Compound	Space group	Case	Functional	Remark	Atomic volume [Å3/atom]	expt.
Ca3CrN3	P63/m	at 5 GPa	LDA	doubtful	14.6	Ca3CrN3 (Cmcm) at ambient pressure: volume 15.72 Å³/atom (diffraction)
CoCu	P3m1	(0001) biaxial strain, ε = +0.75%	MEAM (force field)	-	11.6	-
SrPbSiGeO6	Pmmm	-	PET-OMAD-S (machine-learned potential)	-	10.5	-
Pt2CoNiSi4	Pm	-	PBE	-	13.7	-
Zn5S2SeTe2	I-4m2	-	PBE	-	24.4	-
CaAu2Si2	I4/mmm	at 6 GPa	PBE	-	18.4	CaAu2Si2 (I4/mmm) at ambient pressure: volume 18.70 Å³/atom (diffraction)
Au3TaS2Te2	Cmm2	-	SCAN	-	27.1	-
Ge2SbScTe5	P3m1	-	LDA	-	27.2	-
TaMn3Zn4	Cmmm	(100) biaxial strain, ε = -1.5%	PET-OMat-S (machine-learned potential)	-	14.1	-
Ge3N4	I-43d	-	PET-OMat-S+D3(BJ) (machine-learned potential)	-	11.4	-
wilkmanite (Ni3Se4)	C2/m	-	BLYP	-	18.8	volume 16.79 Å³/atom (diffraction)
Hf2WTaO8	Cmmm	-2% biaxial strain in the (001) plane	LDA	-	11.5	-
HgZnSTe	P3m1	(0001) biaxial strain, ε = +0.75%	Stillinger-Weber (force field)	-	26.9	-
β-Sn	-	-	optB88-vdW	-	30.4	volume 27.06 Å³/atom (298 K, diffraction)
LaPdIn	P-62m	-	MACE-MPA-0 (machine-learned potential)	-	24.6	-
Li2AuGa	F-43m	-	rSCAN	-	14.7	volume 14.81 Å³/atom (diffraction)
IrNi2Cu	Pmmm	-	MACE-MPA-0 (machine-learned potential)	-	12.2	-
RbKCa2F6	Fm-3m	uniaxially strained by +3% along [001]	PBE	-	18.6	-
monoclinic Cr3Se4	-	uniaxially strained by +1% along [010]	MS2	-	19.7	-
Zn2PI	P3m1	-	PBE	-	27.9	-
In3GaSbAs3	Pmm2	-	PBEsol	-	28.3	-
w-AlN	-	uniaxially strained by +2% along [0001]	PBE	-	10.8	unstrained AlN (P63mc): volume 10.43 Å³/atom (diffraction)
W3Re	Immm	+3% uniaxial strain along [001]	r2SCAN	-	15.9	-
WMoO6	P4/mmm	at 16 GPa	r2SCAN	-	13.0	-